Simulation summary

With r2SCAN, we obtain for Na$_4$Be$_4$AsP$_3$ (space group I4mm) (remark: without LO-TO splitting) a highest Γ-point phonon frequency of 588 cm⁻¹.
Calculations on Rb$_2$LiTlI$_4$ (space group P2/m) with HSE06 (remark: without LO-TO splitting) yield a highest Γ-point phonon frequency of 146 cm⁻¹.
With r²SCAN+D3(BJ), we obtain for LiNaMoSe$_4$ (space group I-4) (remark: doubtful: it relaxed to a cell whose proportions differ from the given one's by over 8%) an electron band mass of 1.22 m_0.
Calculations on wurtzite ZnO (space group P63mc) (-2.4% biaxial strain in the (10-10) plane) with LDA yield a strain-induced change in total energy of 7.740 meV/atom and an avg. in-plane stress (+ = tension) of -4.388 GPa.
With HSE06, we obtain for NiPtAl$_2$ (space group P4/mmm) a calculated band gap of 0.00 eV.
Calculations on HfTiCoNi (space group Amm2) (at the lattice parameters of HfZrCoNi) with r2SCAN yield an average distance from each atom to its closest neighbor of 2.619 Å and a mean bond length between the Ti site and its 7 nearest neighbours of 2.662 Å.
Calculations on Mg$_4$AgAl (space group I422) with r2SCAN yield a D(E) averaged from about 0.2 eV below to about 0.2 eV above E$_F$ of 0.377 states/eV per atom, a polarization-averaged intraband plasma energy of 6.274 eV, a Drude ħω_p (ab-plane component) of 6.386 eV, an unscreened plasma frequency along c of 6.043 eV, a direction-averaged resistivity scaling figure of merit (ρ$_{0λ}$) of 12.26 10⁻¹⁶ Ω m² and a ρ$_{0λ}$ within the basal plane of 11.56 10⁻¹⁶ Ω m².
Calculations on Cd$_2$Zn$_3$S$_3$Te$_2$ (space group R3m) with r2SCAN yield a V/N of 25.3 Å³/atom.
With GW (G₀W₀@PBE), we obtain for RbLiSe (space group P4/nmm) a calculated direct gap E$_g$,dir of 4.051 eV.
Calculations on wolframite-type MgMoO$_4$ with HSEsol yield a calculated band gap of 3.91 eV. In experiments on MgMoO4 (C2/m), the band gap is 4.97 eV (single crystal, optical absorption edge).
Calculations on Pt$_5$ZnAl$_2$ (space group Cmmm) with r2SCAN yield a D(E) averaged from about 0.2 eV below to about 0.2 eV above E$_F$ of 0.159 states/eV per atom.
With LDA, we obtain for Cu$_2$P (space group Fm-3m) a B$_0$ of 151 GPa.
With LDA, we obtain for Sc$_3$BiSe$_4$Te$_2$ (space group Cm) a hole conductivity effective mass (directional harmonic mean) of 0.534 m_0.
Calculations on Y$_2$VFeO$_2$Se$_4$ (space group C2/m) with AM05+U yield a net spin moment of 0.51 μ_B/atom.
With r2SCAN, we obtain for SrO$_2$ (space group Immm) (at the lattice parameters of CaO$_2$) a softest optical mode frequency at q = 0 (negative if unstable) of 247.0 cm⁻¹.
With HSE06+D3(BJ), we obtain for 1T-NbTe2 (space group P-3m1) (+2.25% uniaxial strain along [11-20], other dimensions held) a D(E) averaged from about 0.2 eV below to about 0.2 eV above E$_F$ of 0.509 states/eV per atom, a Fermi velocity averaged over the Fermi surface of 5.691 10⁵ m/s, a strain-induced change in total energy of 4.767 meV/atom and a longitudinal stress in uniaxial tension (+) or compression (−) of 2.877 GPa.
With MS-B86bl, we obtain for YGaAl$_2$ (space group P4/mmm) a V/N of 19.3 Å³/atom.
With r2SCAN, we obtain for Ga$_4$AlBN$_6$ (space group R3) (-2% uniaxial strain parallel to [0001]) a low-frequency dielectric constant of 9.8.
Calculations on BaPdO$_3$ (space group P6$_3$22) with r²SCAN+D3(BJ) yield a calculated direct gap E$_g$,dir of 2.129 eV.
Calculations on TiY$_3$N$_4$ (space group Pm) with LDA yield a D(E) averaged from about 0.2 eV below to about 0.2 eV above E$_F$ of 0.318 states/eV per atom.
With PET-MAD-S 1.6 (machine-learned potential), we obtain for Sc$_6$PdAuIn$_4$ (space group I4/mmm) a B$_0$ of 68 GPa.
Calculations on NbRu7 (space group Cmm2) with rev-vdW-DF2 yield a D(E) averaged from about 0.2 eV below to about 0.2 eV above E$_F$ of 0.894 states/eV per atom.
Calculations on CsInS2 (space group C2/c) with r2SCAN yield a low-frequency dielectric constant of 8.2.
With PBEsol, we obtain for zinc-blende ZnSe an orientation-averaged phonon thermal conductivity at 300 K of 19.49 W/(m·K) and a κ$_l$,avg (300 K, no isotope scattering) of 20.52 W/(m·K). Measurements on ZnSe (F-43m) find a thermal conductivity of 18 W/(m K) (polycrystal, CVD).